According to HSEsol, La2NiZrO6 (R-3) (on the lattice of La2NiTiO6) has a largest spin moment on one atom of 1.709 μB. At the vdW-DF-cx level, Nb2ZrSeTe5 (P3m1) shows a theoretical band gap of 0.0 eV. According to vdW-DF-C09, La6SiC2I6 (C2/m) (remark: doubtful) has a hole mass (harmonic mean over directions) of 1.622 m_e. At the SevenNet-0 (machine-learned potential) level, Fe6GaGe (P4/mmm) (+3% biaxial strain in the (001) plane) shows an energy relative to the unstrained cell of 9.100 meV/atom and a mean in-plane stress, positive in tension of 3.870 GPa. At the HSE06 hybrid DFT level, Mg2Co2Sn (P4/mbm) (remark: doubtful: it relaxed to a cell whose proportions differ from the given one's by over 8%) shows a formation energy of 0.0 eV/atom. At the MEAM (force field) level, Mn2Ni3 (R-3m) shows a shear modulus (Hill average) of 61.59 GPa, a Young's modulus (Hill average) of 163.9 GPa, an elastic constant C11 of 273.9 GPa, an elastic constant C12 of 120.4 GPa, an elastic constant C13 of 100.1 GPa and an elastic constant C33 of 265.0 GPa. At the GFN1-xTB (tight binding) level, MoCo3Si4 (R3) shows a lowest optical phonon at the zone centre (negative if imaginary) of 82.27 cm⁻¹. According to r2SCAN meta-GGA, GeSi4C (P3m1) has a density of states within about 0.4 eV of the Fermi level of 0.213 states/eV per atom. At the r2SCAN meta-GGA level, PdZn8 (I4/mmm) shows a volume of 14 Å³/atom. According to r2SCAN meta-GGA, CrV3P4 (Pm) has a volume of 13 Å³/atom. At the r2SCAN meta-GGA level, ordered Cd0.2Hg0.6Mg0.2Se (Imm2) (under 3 GPa pressure) shows a median energy of the optical transitions of 4.158 eV. At the MACE-MPA-0 (machine-learned potential) level, VAu4 (C2/m) (under biaxial strain of +1% in the (100) plane) shows a volume of 17 Å³/atom. At the HSE06 hybrid DFT level, In2AgSb (Amm2) shows a mean Fermi velocity of 7.027 10⁵ m/s. According to PBEsol+DMFT, Co2CuIn2 (I4/mmm) has a largest lasting moment of a d shell in the paramagnet of 0.988 μB, a largest instantaneous moment of a d shell of 1.612 μB and a mass enhancement of the quasiparticles of 3.073. According to MACE-MPA-0 (machine-learned potential), Ta3As4 (I4/mmm) has a volume of 17 Å³/atom. According to OFR2, Nb4Mo3Ni2 (P-3m1) has a density of states within about 0.2 eV of the Fermi level of 1.127 states/eV per atom. At the PBEsol+D3 level, 4H-SnS2 (P63mc) (+2% uniaxial strain along [11-20]) shows a theoretical band gap of 1.1 eV. When unstrained SnS2 (4-layer polytype, P63mc) is measured, the band gap is 2.22 eV (optical absorption). According to r2SCAN meta-GGA, K2CuTlF6 (Fm-3m) has a magnetic moment of 0.0 μB/atom. According to rigid-ion Morse (force field), polar orthorhombic zirconium oxide (under biaxial strain of -1.5% in the (010) plane) has an energy relative to the unstrained cell of 8.895 meV/atom and a mean in-plane stress, positive in tension of -8.485 GPa. At the r2SCAN+SOC level, CrGa (Fd-3m) (lattice fixed to that of CrAl) shows a magnetic moment of 0.0 μB/atom. At the SevenNet-l3i5+D3(BJ) (machine-learned potential) level, Sc2PbZrO6 (R3) shows a volume of 13 Å³/atom. At the AM05 level, In3Al2NSb4 (C2) (remark: doubtful: it includes the strain energy of another functional's geometry) shows a formation energy of -0.1 eV/atom. At the vdW-DF3-opt1 level, K2MgCoH6 (P-3m1) shows a density of states within about 0.2 eV of the Fermi level of 0.295 states/eV per atom. According to r2SCAN+rVV10, LaMnSbO6 (P312) (+1% biaxial strain in the (0001) plane) has a magnetic moment of 0.3 μB/atom. At the HSE06+D3 level, sulphur (P21/c) (under 1.5 GPa pressure) shows a lattice constant a of 10.37 Å, a lattice constant b of 7.140 Å, a lattice constant c of 15.10 Å, a density of 2.221 g/cm³, a mean distance to the nearest neighbour of 2.029 Å and a shortest distance from S to its first shell of neighbours of 2.026 Å. In the lab, S (phase not stated) at ambient pressure shows a density of 2 g/cm³ (293 K, lower of two allotrope values). At the LDA (VWN) level, ordered TiS1.5Te0.5 (P3m1) (under 2 GPa pressure) shows a density of states within about 0.2 eV of the Fermi level of 0.356 states/eV per atom. At the DFT (PBEsol) level, Ti6Al2O (P-3m1) (under 6 GPa pressure) shows a reflectance at 589 nm of 55.64 %, a refractive index at 589 nm of 3.246, an extinction coefficient at 589 nm of 3.352, a refractive index at 193 nm of 1.453 and an extinction coefficient at 193 nm of 1.938. At the evGW@r2SCAN level, LiBa4Ta3O12 (Im-3m) shows a theoretical band gap of 5.2 eV. At the PET-OMat-S (machine-learned potential) level, Ta5Cr3 (P4/mmm) shows a bulk modulus of 207 GPa. At the r2SCAN meta-GGA level, ScInGaAlS6 (R3) shows a lowest optical phonon at the zone centre (negative if imaginary) of 76.17 cm⁻¹. At the PBEsol+D3 level, PbMg5Se4Te2 (P3m1) shows an electron effective mass of 0.89 m_e. According to SevenNet-l3i5 (machine-learned potential), Ca2LuRuO6 (P4/mmm) has a formation energy of -2.2 eV/atom.